[GGA-PBE] ordered SnS0.25Se0.75 (Pmmm): volume = 27.1 A^3/atom
[GGA-PBE] GeSi2N4 (P21/m): volume = 11.3 A^3/atom
[GGA-PBE] YLuRu6C4 (P6/mmm): volume = 12.6 A^3/atom
[SevenNet-l3i5 (machine-learned potential)] TaZn2 (Fd-3m): volume = 15.0 A^3/atom
[MACE-MPA-0 (machine-learned potential)] kyanite (Al2SiO5) (P-1): volume = 9.5 A^3/atom [measured: volume 9.14 Å³/atom (diffraction)]
[rSCAN] Ti4CN (I-4m2), ε_biax = +1% in the (001) plane: volume = 13.1 A^3/atom
[MACE-MPA-0 (machine-learned potential)] ScInS3 (Cm): volume = 22.1 A^3/atom
[CHGNet 0.3.0 (machine-learned potential)] CuAlCr4S8 (F-43m), ε_biax = -1.5% in the (001) plane: volume = 17.4 A^3/atom
[PET-MAD-S 1.6+D3(BJ) (machine-learned potential)] β-BiI, ε_biax = +3% in the (001) plane: volume = 42.3 A^3/atom [measured: unstrained BiI (C2/m): volume 39.78 Å³/atom (diffraction)]
[r²SCAN] MgZnHgTe3 (Imm2), ε_biax = -2% in the (001) plane: volume = 32.0 A^3/atom
[PET-OMAD-S (machine-learned potential)] AuCu5Sn4Bi2 (Cm), ε_biax = -2.25% in the (001) plane: volume = 19.4 A^3/atom
[GGA-PBE] TiWNb5Ru7 (Amm2): volume = 15.7 A^3/atom
[PBE+D3(BJ)] Ga2AlB3N6 (P3m1): volume = 10.0 A^3/atom
[PET-OMAD-S (machine-learned potential)] Li2Ba2Cd3Sn3 (Cm): volume = 26.5 A^3/atom
[GGA-PBE] KSbSe2 (P2/c), -1.5% biaxial strain in the (100) plane: volume = 34.0 A^3/atom [measured: unstrained KSbSe2 (P-1): volume 30.48 Å³/atom (diffraction)]
[PET-OMat-S (machine-learned potential)] ordered Sn0.5Ge0.5O2 (Pmn21): volume = 11.2 A^3/atom
[LDA] MgZnO2 (Pmc21), -1.6% uniaxial strain along [100]: volume = 11.6 A^3/atom
[PET-OMat-S (machine-learned potential)] CoNi3Si8 (C2/m), +1% uniaxial strain parallel to [010]: volume = 13.1 A^3/atom
[GFN1-xTB (tight binding)] In2GaAlN4 (R3m): volume = 14.9 A^3/atom
[GGA-PBE] BaHg (Pm-3m), ε_biax = +2% in the (001) plane: volume = 38.4 A^3/atom
[r²SCAN] CuIn2SnO6 (P-6m2), at 10 GPa: volume = 11.9 A^3/atom
[r²SCAN] BaPbSn2O6 (P4/mmm), -0.8% uniaxial strain parallel to [110]: volume = 13.8 A^3/atom
[r2SCAN+D3(BJ)] In3B5N8 (P3m1): volume = 11.4 A^3/atom
[GGA-PBEsol] WCrN2 (P3m1) (remark: doubtful): volume = 9.1 A^3/atom